Simulation summary

## GaAlSb2 (P3m1)
DFT-PBE results
mass density: 4.687 g/cm3
mean distance to the closest neighbouring atom: 2.692 angstrom
cell parameter a: 4.389 angstrom
lattice constant c: 7.226 angstrom
average distance from the Sb site to its 4 nearest neighbors: 2.695 angstrom

## As6In7Sb (I-4m2)
DFT-PBEsol results
mass density: 5.599 g/cm3
mean distance to the closest neighbouring atom: 2.656 angstrom
cell parameter a: 4.360 angstrom
lattice constant c: 42.91 angstrom
average distance from the In site to its 4 nearest neighbors: 2.665 angstrom

## HfO8V3 (Cm)
DFT-PBEsol results
mass density: 5.337 g/cm3
mean distance to the closest neighbouring atom: 1.839 angstrom
cell parameter a: 12.21 angstrom
lattice parameter b: 3.776 angstrom
lattice constant c: 6.466 angstrom
cell angle beta (conventional cell): 106.5 deg

## AuKS3Zr (Cmcm)
DFT-PBE results
mass density: 4.957 g/cm3
mean distance to the closest neighbouring atom: 2.615 angstrom
cell parameter a: 3.847 angstrom
lattice parameter b: 14.69 angstrom
lattice constant c: 10.04 angstrom
average distance from the Au site to its 4 nearest neighbors: 2.517 angstrom

## cobalt(II) fluoride (P42/mnm)
DFT-PBEsol results
mass density: 4.759 g/cm3
mean distance to the closest neighbouring atom: 1.977 angstrom
cell parameter a: 4.609 angstrom
lattice constant c: 3.184 angstrom
average distance from the Co site to its 6 nearest neighbors: 2.022 angstrom
experimental value: density 4.46 g/cm³ (tetragonal), a = 4.695, c = 3.182 Å (rutile, 300 K)

## AlGeNi2 (Fm-3m)
DFT-PBE results
mass density: 7.278 g/cm3
mean distance to the closest neighbouring atom: 2.524 angstrom
cell parameter a: 5.829 angstrom
average distance from the Al site to its 8 nearest neighbors: 2.524 angstrom

## Ni2Cu3Al3 (C2/m)
DFT-r2SCAN results
mass density: 6.607 g/cm3
mean distance to the closest neighbouring atom: 2.408 angstrom
cell parameter a: 8.546 angstrom
lattice parameter b: 3.940 angstrom
lattice constant c: 6.233 angstrom
cell angle beta (conventional cell): 111.3 deg

## GeS8Si2Zr (I-4)
DFT-PBEsol results
mass density: 3.594 g/cm3
mean distance to the closest neighbouring atom: 2.222 angstrom
cell parameter a: 5.708 angstrom
lattice constant c: 13.52 angstrom
mean radius of the first coordination shell around the sulfur site: 2.160 angstrom

## O6PbSrTa2 (Fm-3m)
DFT-PBE results
mass density: 9.248 g/cm3
mean distance to the closest neighbouring atom: 2.205 angstrom
cell parameter a: 8.147 angstrom
average distance from the Ta site to its 6 nearest neighbors: 2.037 angstrom

## ordered GeS0.4Se0.6 (R-3m)
DFT-PBE results
mass density: 5.101 g/cm3
mean distance to the closest neighbouring atom: 2.779 angstrom
cell parameter a: 3.940 angstrom
lattice constant c: 48.25 angstrom
average distance from the Ge site to its 6 nearest neighbors: 2.786 angstrom

## AsGe2NbTe5 (P3m1)
rev-vdW-DF2 results
mass density: 6.539 g/cm3
mean distance to the closest neighbouring atom: 2.821 angstrom
cell parameter a: 4.002 angstrom
lattice constant c: 17.41 angstrom
average distance from the Nb site to its 6 nearest neighbors: 2.864 angstrom

## F5Mo2 (C2/c)
DFT-PBE results
remark: not the ground state; doubtful
mass density: 3.897 g/cm3
mean distance to the closest neighbouring atom: 2.061 angstrom
cell parameter a: 9.408 angstrom
lattice parameter b: 8.060 angstrom
lattice constant c: 7.913 angstrom
cell angle beta (conventional cell): 125.4 deg

## manganese tetraboride (Immm), spins alternating (001) planes
DFT-PBEsol results
mass density: 4.531 g/cm3
mean distance to the closest neighbouring atom: 1.773 angstrom
experimental value: MnB4 (monoclinic): density 4.45 g/cm³ (theoretical density)

## rock-salt ZnO (Fm-3m), +4.5% biaxial strain in the (001) plane
DFT-PBE results
mass density: 6.369 g/cm3
mean distance to the closest neighbouring atom: 2.065 angstrom
minimum first-shell coordination distance d_min of O: 2.065 angstrom
longest O–neighbour distance in the first coordination sphere: 2.267 angstrom
strain along the (001) plane normal: -4.815 %
experimental value: unstrained ZnO (rock salt, Fm-3m): density 6.91 g/cm³

## C5TaTi4 (I4/mmm)
DFT-PBEsol results
mass density: 7.081 g/cm3
mean distance to the closest neighbouring atom: 2.133 angstrom
cell parameter a: 3.064 angstrom
lattice constant c: 21.61 angstrom
average distance from the Ti site to its 6 nearest neighbors: 2.162 angstrom

## Nb (Im-3m)
DFT (LDA) results
mass density: 9.071 g/cm3
mean distance to the closest neighbouring atom: 2.806 angstrom
cell parameter a: 3.240 angstrom
average distance from the Nb site to its 8 nearest neighbors: 2.806 angstrom
experimental value: density 8.57 g/cm³ (at STP), a = 3.3 Å (293 K, X-ray diffraction)